{"formula": "tetragonal CsPb2Br5", "xc": "r2SCAN+rVV10", "cohesive energy (Ec) [eV atom⁻¹]": 3.14}
{"formula": "MAX-phase Ti2GaN", "xc": "BLYP", "formation energy per atom [eV atom⁻¹]": -1.11}
{"formula": "orthorhombic Mg2Cu", "sg": "Fddd, no. 70", "xc": "HSE06+D3", "volume per atom [Å^3/atom]": 16.9, "lab value": "volume 18.22 Å³/atom (diffraction)"}
{"formula": "triclinic ZnMoO4", "xc": "PBE0", "remark": "of the electrons alone, at long wavelengths", "optical refractive index": 1.80, "birefringence": 0.0529}
{"formula": "V4O7", "sg": "P-1", "xc": "SCAN", "volume per atom [Å^3/atom]": 10.0, "lab value": "volume 9.82 Å³/atom (diffraction)"}
{"formula": "thortveitite-type Mn2P2O7", "sg": "C2/m", "xc": "LDA", "remark": "in its own antiferromagnetic order", "net spin moment [Bohr magnetons per atom]": 0.00}
{"formula": "monoclinic BaGa2Ge2O8", "sg": "P2_1/c, no. 14", "xc": "r2SCANh", "remark": "of the electrons alone, at long wavelengths", "optical refractive index": 1.67, "birefringence": 0.0205}
{"formula": "rock-salt BaO", "sg": "Fm-3m, no. 225", "case": "structure from r2SCAN relaxation", "xc": "r2SCAN with independent particles and HSE06's gap", "clamped-ion dielectric permittivity ε(∞)": 3.68, "lab value": "electronic permittivity 3.9 (from n squared)"}
{"formula": "chalcopyrite CdSiP2", "xc": "rVV10", "elastic tensor component C33 [GPa]": 99.1, "elastic tensor component C44 [GPa]": 52.7, "elastic tensor component C66 [GPa]": 48.9}
{"formula": "CaGeO3 perovskite", "sg": "Pnma", "xc": "rVV10", "elastic tensor component C33 [GPa]": 279, "elastic tensor component C44 [GPa]": 104, "elastic tensor component C66 [GPa]": 124}
{"formula": "matlockite-type BiOCl", "xc": "r2SCAN, corrected for spin-orbit coupling", "formation energy per atom [eV atom⁻¹]": -1.25, "lab value": "formation enthalpy -87.3 kcal/mol (298 K)"}
{"formula": "Heusler Pd2ZrAl", "sg": "Fm-3m", "xc": "MACE-MPA-0 (a learned potential that was trained on PBE), at its own relaxed structure and not DFT's", "volume per atom [Å^3/atom]": 17.0}
{"formula": "trigonal CoBr2", "sg": "P-3m1, no. 164", "xc": "r2SCAN", "bulk elastic modulus [GPa]": 17, "lab value": "bulk modulus 24.9 GPa"}
{"formula": "pyrophanite (MnTiO3)", "xc": "revPBE+D3", "remark": "D3 may have made this false", "highest Γ-point phonon frequency including LO-TO splitting [1/cm]": 672}
{"formula": "LiOH", "sg": "P4/nmm", "xc": "PBE0", "calculated direct band gap [eV]": 6.58}
{"formula": "tetragonal Ca12Al14O33", "sg": "I-4, no. 82", "xc": "revPBE", "remark": "without LO-TO splitting", "highest optical phonon frequency at Γ [1/cm]": 875}
{"formula": "rutile-type RuO2", "xc": "PET-OMATPES (a learned potential that was trained on r2SCAN), at its own relaxed structure and not DFT's", "volume per atom [Å^3/atom]": 10.4, "lab value": "volume 10.45 Å³/atom (diffraction)"}
{"formula": "bcc Fe", "xc": "BLYP", "isotropic shear modulus [GPa]": 64.3, "E (polycrystalline average) [GPa]": 171, "isotropic Poisson's ratio": 0.331, "elastic tensor component C11 [GPa]": 240, "elastic tensor component C12 [GPa]": 133, "elastic tensor component C13 [GPa]": 133, "lab value": "shear modulus 82 GPa (α, 293 K), Young's modulus 212 GPa (polycrystal, 293 K, flexural resonance), Poisson's ratio 0.3 (polycrystalline average), C11 237 GPa (bcc, 250 K), C12 146.5 GPa (bcc, extrapolated to 0 K)"}
{"formula": "BeAl2O4", "sg": "Pnma", "xc": "PBE", "elastic tensor component C33 [GPa]": 482, "elastic tensor component C44 [GPa]": 134, "elastic tensor component C66 [GPa]": 130}
{"formula": "long-period superstructure epsilon-Cu3Sn", "xc": "vdW-DF3-opt2", "formation energy per atom [eV atom⁻¹]": 0.00, "lab value": "Cu3Sn (ε): formation enthalpy -31 kJ/mol, or -0.081 eV/atom (298 K)"}
{"formula": "Ti2SnC MAX phase", "sg": "P6_3/mmc, no. 194", "xc": "LDA", "isotropic shear modulus [GPa]": 106, "E (polycrystalline average) [GPa]": 260, "isotropic Poisson's ratio": 0.226, "elastic tensor component C11 [GPa]": 296, "elastic tensor component C12 [GPa]": 94.1, "elastic tensor component C13 [GPa]": 87.5, "lab value": "shear modulus 83.9 GPa, Young's modulus 207.4 GPa, Poisson's ratio 0.24"}
{"formula": "YPtSb", "sg": "F-43m", "xc": "vdW-DF-cx", "formation energy per atom [eV atom⁻¹]": -1.21}
{"formula": "monoclinic K2Si2O5", "sg": "Cc, no. 9", "xc": "PBE0", "calculated direct band gap [eV]": 6.85}
{"formula": "CoP3", "sg": "Im-3", "xc": "r2SCANh", "length of lattice vector a [Å]": 7.667, "lab value": "a = 7.702 Å (skutterudite, 298 K)"}
{"formula": "rhombohedral Be2SiO4", "sg": "R-3, no. 148", "xc": "B3LYP", "bulk elastic modulus [GPa]": 185, "lab value": "bulk modulus 201 GPa (high-pressure X-ray diffraction)"}
{"formula": "CsTmZnTe3", "sg": "Cmcm", "case": "on the r2SCAN+rVV10 structure", "xc": "LC-ωPBE", "remark": "4f levels left out", "calculated energy gap [eV]": 6.35}
{"formula": "Ni2TiAl", "sg": "Fm-3m", "case": "on the r2SCAN structure", "xc": "RPA", "remark": "from hcp Ti", "formation energy per atom [eV atom⁻¹]": -0.59}
{"formula": "body-centered cubic W", "xc": "rVV10", "length of lattice vector a [Å]": 3.205, "lab value": "a = 3.16 Å (powder, Debye-Scherrer X-ray diffraction)"}
{"formula": "tetragonal BaMn2P2", "sg": "I4/mmm, no. 139", "xc": "revPBE", "volume per atom [Å^3/atom]": 20.8, "lab value": "volume 21.29 Å³/atom (diffraction)"}
{"formula": "1T-VSe2", "xc": "HSE06+D3", "remark": "the same as without the splitting, since it is a metal in HSE06+D3", "highest Γ-point phonon frequency including LO-TO splitting [1/cm]": 326}
{"formula": "LaRh", "sg": "Cmcm", "xc": "optB88-vdW", "length of lattice vector a [Å]": 3.982, "b-axis length [Å]": 11.300, "c lattice constant [Å]": 4.220}
{"formula": "B2 TlBr", "xc": "LAK", "elastic tensor component C33 [GPa]": 40.6, "elastic tensor component C44 [GPa]": 7.3, "elastic tensor component C66 [GPa]": 7.3, "lab value": "C44 7.57 GPa (cubic, single crystal, 298 K)"}